crystal; space group; system; measured; method; bulk modulus [GPa]
Ta4WRe; P4/mmm, #123; -; -; PET-OMat-S (machine-learned potential); 229
ordered SnS0.4Se0.4Te0.2; R3m, #160; -; -; DFT-PBEsol; 55
ordered WSi0.5Ge0.5; P2/m, #10; -; -; DFT-HSE06; 223
Au2AgSn2; P3m1, #156; -; -; DFT-PBEsol; 84
CaZn3O4; Amm2, #38; -; -; SevenNet-0 (machine-learned potential); 102
Li2BeSiSe4; I-4; -; -; DFT-PBEsol; 43
γ-CuI; F-43m; at 2 GPa; CuI (F-43m): bulk modulus 36.6 GPa (powder, high-pressure neutron diffraction); DFT-PBEsol; 61
HfPdAgAl; F-43m, #216; -; -; DFT-PBEsol; 154
YZrPd2Sb2; P-3m1; -; -; DFT-PBEsol; 103
Co2AlGe2; P-3m1, #164; -; -; SevenNet-l3i5 (machine-learned potential); 125
CsRbSe; F-43m, #216; -; -; SevenNet-0 (machine-learned potential); 13
ZrTa2Ru; P4mm, #99; -; -; DFT-HSE06; 195
Zn2Ga3ScO8; R-3m; -; -; SevenNet-0 (machine-learned potential); 156
CoPt3; C2/m; -; -; PET-OMat-S (machine-learned potential); 214
Cu2InGaTe4; I-42m; -; -; N12; 49
Sc4NS3; Cmmm, #65; -; -; DFT-PBEsol; 123